First-principles data

compound	space group	method	result	experimental value
cubic lanthanum dihydride	-	PBE+D3(BJ)	elastic constant C44 48.16 GPa; Drude plasma energy (mean over directions) 3.938 eV; resistivity times mean free path, ρλ (mean over directions) 16.83 10⁻¹⁶ Ω m²; Poisson's ratio (Hill average) 0.282; longitudinal speed of sound in a polycrystal 4.541 km/s; transverse speed of sound in a polycrystal 2.501 km/s	LaH2 (Fm-3m): plasma energy 3.88 eV (film, ellipsometry)
purple plague (AuAl2)	Fm-3m	DFT-PBEsol	density of states within about 0.2 eV of the Fermi level 0.297 states/eV per atom; mean Fermi velocity 11.10 10⁵ m/s; shear modulus (Hill average) 41.49 GPa; Young's modulus (Hill average) 111.2 GPa; elastic constant C11 153.9 GPa; elastic constant C12 96.12 GPa	-